Simulation summary

According to PET-OMAD-S (machine-learned potential), CuInCl4 (space group I-4) (remark: doubtful: it relaxed to a cell whose proportions differ from the given one's by over 8%) has an incompressibility of 5 GPa.
According to GGA-PBEsol, a neutral Zn vacancy in Co3Zn (space group P-6m2) (36-atom cell) has a near-Fermi-level density of states (DOS, window half-width ≈ 0.4 eV) of 0.988 states/eV per atom, a spin polarisation near the Fermi level of -42.62 % and a largest single-site spin moment (m_max) of 1.605 μ_B.
According to LDA, Ni2Sn3 (space group R-3c) has a lowest optical-branch frequency at the BZ center (negative for an imaginary mode) of 51.88 cm⁻¹.
According to GGA-PBEsol, K2Sr2STe2 (space group Immm) has a directionally averaged hole effective mass (harmonic mean) of 0.442 mₑ, an isotropic shear modulus μ (Hill approximation) of 9.98 GPa, an E_VRH of 26.19 GPa, a max. Γ phonon freq. (computed cell) of 267.8 cm⁻¹, a Hill-averaged Poisson ratio of 0.312 and a polycrystalline longitudinal sound velocity of 3.169 km s⁻¹.
According to r²SCAN+SOC, Y substituting for Au in A15 Ta3Au (space group Pm-3n) (1 in 8) has a substitutional energy of 2.5 eV.
At the AM05 level, Hf2Zr2FeNiAs2 (space group Pm) shows a near-Fermi-level density of states (DOS, window half-width ≈ 0.4 eV) of 0.747 states/eV per atom.
According to r²SCAN, a neutral yttrium vacancy (VY) in SrCa2YSe4 (space group P2/m) (32-atom host supercell) has an average displacement of first-nearest-neighbor atoms away from the defect site of 0.155 Å and a maximum change in position of a host atom of 0.183 Å.
At the LDA level, Sr2Pd3CuZn4 (space group P-4m2) shows a near-Fermi-level density of states (DOS, window half-width ≈ 0.4 eV) of 0.372 states/eV per atom.
At the r²SCAN+rVV10 level, the (100) surface of ThNiSi (space group I41md) (8.1 Å film) shows a surface formation energy of 2.0 J/m².
At the r²SCAN level, SrMg3ZnO5 (space group Cm) (remark: doubtful: the cell and its end members may not have kept one structure) shows a mixing enthalpy with respect to C2/m SrMg4O5 and C2/m SrZn4O5 of -12.12 meV per atom.
At the HSE06 level, the TaVMoC2(11-20) surface (space group R3m) (7.6 Å thick film) shows a calculated band gap of 0.0 eV.
According to r²SCAN+D3(BJ)-ATM, the AlBAs2(100) surface (space group P-4m2) (12.8 Å thick film) has a calculated band gap of 0.2 eV.
According to HSEsol, the MgHgZnS3(010) surface (space group Imm2) (8.0 Å thick film) has a calculated band gap of 2.5 eV.
At the r²SCAN level, the (100) surface of Ti3Co (space group Imm2) (5.7 Å film) (remark: doubtful: it includes the strain energy of another functional's geometry) shows a surface formation energy of 2.1 J/m².
At the GGA-PBEsol level, a two-dimensional structure of Pt4S3Se5 (remark: doubtful) shows a CBM depth below vacuum of 4.2 eV.
At the HSEsol level, the hafnium monoboride(001) surface (space group Cmcm) (11.2 Å thick film) shows a near-Fermi-level density of states (DOS, window half-width ≈ 0.2 eV) of 0.394 states/eV per atom.
At the evGW@r²SCAN level, CdZn2O3 (space group Cmc21) shows a calculated band gap of 2.0 eV.
At the HSE06 level, the Sr2In3Bi2(110) surface (space group C2/m) (9.5 Å thick film) shows a calculated band gap of 0.0 eV.
At the BEEF-vdW level, Li3RuO4 (space group P2/c) shows a largest single-site spin moment (m_max) of 1.810 μ_B.
At the HISS level, Li substituting for Sn in α-PbO2-type SnO2 (space group Pbcn) (1 in 16) shows a calculated largest Eg near the Fermi energy of 2.780 eV, a calculated ε(lowest unoccupied) − ε(highest occupied) of 2.780 eV, a total spin magnetic moment of the cell of 3 μ_B and a largest single-site spin moment (m_max) of 0.865 μ_B. As measured, SnO2 (Pbcn) has a band gap of 3.74 eV (film, optical transmission).
At the HSE06 level, oxygen on the nitrogen site (ON) (site 3 of 6) in In2Al2N3Sb (space group Pm) (substituted fraction x = 1/12) (remark: doubtful: it includes the strain energy of another functional's geometry) shows a substitutional energy of -2.6 eV.
At the LDA level, In substituting for Mg (2-fold site) in BaMg5Au2 (space group Immm) (1 in 20) (remark: doubtful: it includes the strain energy of another functional's geometry) shows a substitutional energy of -0.2 eV.
According to HSE06, CsRb3Sc4S8 (space group R3m) has a crystallographic density Dx of 3.454 g/cm^3, an average nearest-neighbor distance of 2.779 Å, a lattice parameter along the a axis of 7.693 Å, a unit cell dimension c of 23.23 Å, an avg. distance from Cs to its 13 NNs of 3.622 Å and an avg. distance from Rb to its 13 NNs of 3.611 Å.
According to HSE06, Cd2HgSSe2 (space group P3m1) has a me* of 0.08 mₑ.
At the GGA-PBEsol level, the (001) surface of SnF3 (space group Fm-3m) (13.0 Å film) shows an IP of 7.6 eV.
According to optB88-vdW, IrIn2BiO8 (space group Cmmm) (remark: not the ground state) has a magnetic moment per atom of 0.1 Bohr magnetons per atom.
According to HLE17, HfZrBi (space group I4mm) has a near-Fermi-level density of states (DOS, window half-width ≈ 0.2 eV) of 0.948 states/eV per atom and a mean Fermi velocity ⟨vF⟩ of 2.805 10⁵ m/s.
At the r²SCAN level, strontium on the scandium site (SrSc) in yttrium scandate (space group Pnma) (substituted fraction x = 1/8) shows a total spin magnetic moment of the cell of 1 μ_B and a largest single-site spin moment (m_max) of 0.582 μ_B.
At the r²SCAN level, the Ta3VW4(110) surface (space group P4/mmm) (6.7 Å thick film) shows a surface formation energy of 3.1 J/m².
According to r²SCAN, the Ca4Au2Ge(0001) surface (space group R-3m) (16.5 Å thick film) has an average nearest-neighbor distance of 3.084 Å, a film thickness t from the outermost nuclear positions of 14.54 Å and a minimum interatomic distance of 3.072 Å.
According to AM05, the (010) surface of Au2Cu13 (space group P-1) (10.8 Å film) (remark: doubtful: it includes the strain energy of another functional's geometry) has a surface formation energy of 2.0 J/m².
At the r²SCAN level, CsRbPdH4 (space group I-4m2) shows an average volume per atom of 23 Å^3/atom.